Simulation summary

Within LDA, Se-site As (As_Se) in ordered SnS₁.₅Se₀.₅ (space group #46) (site fraction 1/4) (remark: doubtful) is found to have a total magnetic moment per cell of 0.296 μB and a highest spin moment of any atom of 0.122 μB.

Within LDA, the ordered PtGe₀.₅Si₀.₅ (100) surface (space group #31) (t_film = 7.3 Å) is found to have a WF of 5.04 eV.

A neutral Sb-on-Ni antisite in NiSbTe4 (space group P2/m) (24-atom cell, from the pure elements) was studied in GGA-PBE, where its formation energy E_f equals 0.81 eV.

Within AM05, LaTh₃Zn₂ (space group #42) is found to have an electronic density of states near the Fermi level (within about 0.4 eV) of 1.222 states/eV per atom.

Within GGA-PBEsol, a neutral Sn antisite on the Cu site (Sn_Cu) in CoCuSn₂ (space group #164) (36 atoms/cell) is found to have an average nearest-neighbor outward relaxation at the defect site of 0.128 Å and a maximum host-atom displacement of 0.185 Å.

Within r²SCAN, Ga-site Zn (Zn_Ga) (next to 2 As and 2 P) in ordered GaP₀.₇₅As₀.₂₅ (space group #38) (site fraction 1/16) is found to have a unit-cell edge length a of 3.862 Å, a b of 7.796 Å, a c lattice constant of 11.05 Å, an average distance from the dopant site to its 4 nearest neighbors of 2.384 Å and an atomic volume change ΔΩ/Ω_0 of -0.233 %.

rutile VO2 (space group P42/mnm) was studied in GGA-PBE, where its atomic volume equals 10.0 Å3/atom. When it is measured, the volume is 9.77 Å³/atom (diffraction).

Within r2SCAN+D3(BJ), a neutral vacancy on the Ge sublattice (V_Ge) in ordered WGe₀.₅Si₁.₅ (space group #38) (vs. pure elements, 36 atoms/cell) (remark: doubtful: it includes the strain energy of another functional's geometry) is found to have a formation energy E_f of 2.11 eV.

Y-site Pb (Pb_Y) in YInGa₂N₄ (space group #82) (site fraction 1/4) was studied in GGA-PBEsol (remark: doubtful), where its calculated largest energy gap near the Fermi level equals 0.663 eV.

Within GGA-PBE, Na₂LiN₃O₆ (space group #44) is found to have an electron effective mass of 4.44 m0.

Within GGA-PBEsol, Ga-site Hg (Hg_Ga) in fluorite-type AuGa₂ (site fraction 1/16) is found to have a substitutional energy of 0.64 eV.

Within r2SCAN+D3(BJ), a two-dimensional structure of H₄SnN₂F₂ (space group #12) (N = 2 layers) is found to have an electron affinity of 2.12 eV.

Within r²SCAN, In-site Hg (Hg_In) in corundum-type In₂O₃ (space group #167) (site fraction 1/12) is found to have a total magnetic moment per cell of 1 μB and a highest spin moment of any atom of 0.138 μB.

1T-HfS2 (space group P-3m1) was studied in r²SCAN, where its electron effective mass equals 0.58 m0.

Ag-site Cu (Cu_Ag) in L12-ordered AgAu₃ (site fraction 1/8) was studied in r²SCAN, where its electronic density of states near the Fermi level (within about 0.4 eV) equals 0.270 states/eV per atom.

Within PET-OMAD-S+D3(BJ) (machine-learned potential), a two-dimensional structure of rhombohedral MoS₂ (N = 3 layers) is found to have a cleaving energy of 0.93 J/m2.

GaP was studied in GW (G0W0 from PBE), where its calculated E_gap equals 1.99 eV. Experimentally, GaP (F-43m) has a band gap of 2.24 eV (p-type).

the TiGa₃ (111) surface (space group #221) (t_film = 11.4 Å) was studied in WC, where its WF equals 4.33 eV.

Within PET-OMAD-S (machine-learned potential), L10 CuPd (space group P4/mmm) (remark: doubtful: the cell and its end members may not have kept one structure) is found to have an enthalpy of mixing ΔH_mix with respect to pure Fm3̄m palladium and Fm3̄m copper of -105.9 meV/atom.

O-site N (N_O) in Ba₂ZrTiO₆ (space group #225) (site fraction 1/24) was studied in vdW-DF2 (remark: doubtful: it includes the strain energy of another functional's geometry), where its substitutional energy equals 5.22 eV.

Within GGA-PBEsol, Sb substituting for Sn (site 2 of 2) in Si2GeSn (space group P3m1) (1 in 8) is found to have an electronic density of states near the Fermi level (within about 0.4 eV) of 0.139 states/eV per atom.

Within HSEsol, As substituting for Se in CdHgSSe (space group P3m1) (1 in 9) is found to have a total magnetic moment per cell of 1.006 μB and a highest spin moment of any atom of 0.155 μB.

Within LDA+U, Cu substituting for Cd in CdZn3O4 (space group Pm) (1 in 4) is found to have a total magnetic moment per cell of 1 μB and a highest spin moment of any atom of 0.675 μB.

Al-site Cd (Cd_Al) in ordered Ga₀.₅Al₀.₅Sb (space group #8) (biaxial ε_∥ = -1.5% on (112̄0), doping level 1/8) was studied in GGA-PBE, where its substitutional energy equals 0.66 eV.

A sheet of GeSb2Se4 (space group R3m) (1 layer) was studied in rev-vdW-DF2 (remark: doubtful), where its electron affinity equals 5.75 eV.

Within r²SCAN, LuYO3 (space group C2/m) is found to have a mass per unit volume of 7.868 g/cc, a nearest-neighbor distance averaged over all atoms of 2.233 Å, a unit-cell edge length a of 13.19 Å, a b of 3.619 Å, a c lattice constant of 6.268 Å and a lattice parameter β (conventional cell) of 118.4 °.

A neutral vacancy on the Zr sublattice (V_Zr) in ordered Hf₀.₅Zr₀.₅O₂ (space group #12) (36 atoms/cell) was studied in GGA-PBEsol, where its total magnetic moment per cell equals 4 μB and its highest spin moment of any atom equals 0.538 μB.

The (11-20) surface of wurtzite InN (space group P63mc) (3.6 Å film) was studied in revPBE+D3(BJ), where its electron affinity equals 4.24 eV. Measurements on InN (P63mc) find an electron affinity of 5.8 eV (approximate value).

the rock-salt LaSb (001) surface (space group #225) (t_film = 13.1 Å) was studied in GGA-PBE, where its surface energy γ equals 0.49 J/m2.

Within PET-MAD-S 1.6 (machine-learned potential), Ga₂AlPAs₂ (space group #6) is found to have an atomic volume of 22.0 Å3/atom.

A neutral Al antisite on the Co site (Al_Co) in CoAgAl₂ (space group #123) (-2.4% biaxial strain in the (001) plane of the ordered structure, 32-atom supercell, referenced to the pure elements) was studied in revPBE (remark: doubtful: it includes the strain energy of another functional's geometry), where its formation energy E_f equals 1.94 eV.

Within r2SCAN+D3(BJ)-ATM, a neutral Te-on-In antisite in chalcopyrite LiInTe2 (space group I-42d) (32-atom cell) (remark: doubtful: the moment doesn't fit the electron count, so bands are partly filled on this k-mesh) is found to have a total magnetic moment per cell of 0.778 μB and a highest spin moment of any atom of 0.309 μB.